Simulation summary

LDA gives SeZn (P63/mmc) (remark: doubtful: it includes the strain energy of another functional's geometry) a ΔE relative to R-3m of 137.4 meV per atom.
GGA-PBEsol predicts that FeO6Sc2Sr (R-3) has a total magnetic moment per atom of 0.20 Bohr magnetons per atom.
optB86b-vdW predicts that FeIrNiV (Pmmm) (remark: doubtful) has a total magnetic moment per atom of 0.39 Bohr magnetons per atom.
r2SCAN+D3(BJ) gives C10H8Cl2AgI2N2 (P-1) a length of lattice vector a of 4.036 angstrom, a unit-cell parameter b of 8.422 angstrom, a lattice constant c of 10.21 angstrom, a D_calc of 2.860 g/cm^3, an average distance from each atom to its closest neighbor of 1.365 angstrom and a minimum distance from Cl to its nearest neighbors of 2.485 angstrom.
r2SCAN+D3(BJ) predicts that Ca2Ge3InIr4 (P-4m2) ([001] axis strained uniaxially by -1.2%) has a density of electronic states g(E) within roughly 0.2 eV on either side of the Fermi level of 0.409 states/eV per atom, a strain energy Es of 0.728 meV per atom and a longitudinal stress in uniaxial tension (+) or compression (−) of -1.285 GPa.
LAK gives Ca2O6RhZn (C2/m) (at 10 GPa) a maximum local spin moment of 1.448 μ_B.
When O2Zr (phase not stated) is measured, the band gap is 5.8 eV (gate oxide). HSE06 gives anatase-type O2Zr a computed Eg of 5.59 eV.
PET-OMAD-S (machine-learned potential) gives SrAuGe3 (I4mm) a G_VRH of 23.39 GPa, a modulus of elasticity (Hill average) of 63.09 GPa, a C11 of 94.03 GPa, a C12 of 60.94 GPa, a C13 of 54.61 GPa and a C33 of 97.76 GPa.
MACE-MPA-0 (machine-learned potential) predicts that VInO3 (P63/mmc) has a G_VRH of 27.40 GPa, a modulus of elasticity (Hill average) of 77.68 GPa, a C11 of 228.2 GPa, a C12 of 212.9 GPa, a C13 of 96.07 GPa and a C33 of 195.3 GPa.
r²SCAN predicts that Pd6In2SnSb (P-6m2) has a density of electronic states g(E) within roughly 0.2 eV on either side of the Fermi level of 0.440 states/eV per atom.
In the lab, InP (F-43m) shows a hole mass of 0.6 m_e (zincblende). PBEsol+D3 predicts that ZB InP has an orientationally averaged effective hole mass (harmonic average) of 0.130 m_e.
r²SCAN predicts that Mn4CuGaC2 (P-6m2) has a formation energy from the elements of -0.10 eV/atom.
r²SCAN predicts that As4CdMgSi2 (Ama2) has a volume per atom of 24.1 Å^3/atom.
SevenNet-0 (machine-learned potential) predicts that D022 Al3Nb (I4/mmm) ([100], [001] shear strain component = +1.5%) has a strain energy Es of 0.279 meV per atom and a shear stress σs of 0.372 GPa.
OFR2 predicts that AlGaNi2Sr (I-4m2) has a formation energy from the elements of -0.34 eV/atom.
r2SCAN+rVV10 gives Br2MoO (C2/m) (at 4 GPa) a density of electronic states g(E) within roughly 0.2 eV on either side of the Fermi level of 0.360 states/eV per atom.
GGA-PBEsol predicts that H6MgTi (R-3) has a density of electronic states g(E) within roughly 0.2 eV on either side of the Fermi level of 0.244 states/eV per atom.
LDA predicts that VS2 (P63mc) (remark: doubtful: it includes the strain energy of another functional's geometry) has a formation energy from the elements of -1.05 eV/atom.
LDA gives CrCu5 (C2/m) a computed Eg of 0.00 eV.
MACE-MPA-0 (machine-learned potential) predicts that PbPt2Sc (Cmcm) (remark: without LO-TO splitting) has a maximum zone-center phonon frequency (no LO-TO splitting) of 222 cm^-1.
Measurements on InO4Ta (P2/c) find a = 4.826, b = 5.775, c = 5.155 Å (wolframite, powder XRD, on the paper's own axes). HSE06 predicts that wolframite-type InO4Ta has a length of lattice vector a of 4.840 angstrom, a unit-cell parameter b of 5.804 angstrom, a lattice constant c of 5.168 angstrom, a D_calc of 8.233 g/cm^3, an average distance from each atom to its closest neighbor of 1.962 angstrom and a ∠(a, c) of the conventional cell of 91.36 degrees.
WC gives RuNiCu (Imm2) (at 5 GPa) a density of electronic states g(E) within roughly 0.2 eV on either side of the Fermi level of 1.478 states/eV per atom and a Fermi velocity averaged over the Fermi surface of 2.089 10⁵ m/s.
HSE06 predicts that BrCl5Cs2Ni (I4mm) (ε_biax = +1.2% in the (001) plane) has a computed Eg of 1.74 eV.
GGA-PBEsol gives RuSi2 (Fm-3m) a computed Eg of 0.00 eV.